First-principles data

Task: estimate the r²SCAN-L result for Ta₂TiMo₃ intermetallic (P4/mmm).
Answer: theoretical band gap 0.0 eV

Task: estimate the HSE06 hybrid DFT result for the zirconium tantalum nitride Zr₃TaN₄ (Pmm2).
Answer: theoretical band gap 0.0 eV

Q: What does DFT-LDA give for Zn₃Al₅ intermetallic (Cmmm)?
A: The theoretical band gap is 0.0 eV.

Task: estimate the HSE06 hybrid DFT result for Cd3Zn3S2Te4 (Cm) (+1.5% biaxial strain in the (001) plane, other dimensions held).
Answer: theoretical band gap 1.0 eV

Q: What does HSE12 give for La₂PtAuZn₄ intermetallic (Amm2)?
A: The theoretical band gap is 0.0 eV.

Q: What does HSE06 hybrid DFT give for Cs2Te (Fm-3m)?
A: The theoretical band gap is 2.6 eV.
As measured, Cs2Te (Pnma) has a band gap of 3.2 eV (p-type).

Task: estimate the r2SCAN meta-GGA result for Sc2TiGeC (P4/mmm).
Answer: theoretical band gap 0.0 eV

Q: What does AM05 give for the barium indium oxide Ba₂In₂O₅ (Ima2) (+2% equibiaxial strain in (001))?
A: The theoretical band gap is 0.8 eV.
Experimentally, Ba2In2O5 (Ima2) has an optical gap of 2.94 eV (at an unstated temperature, by diffuse reflectance spectroscopy, on a polycrystal).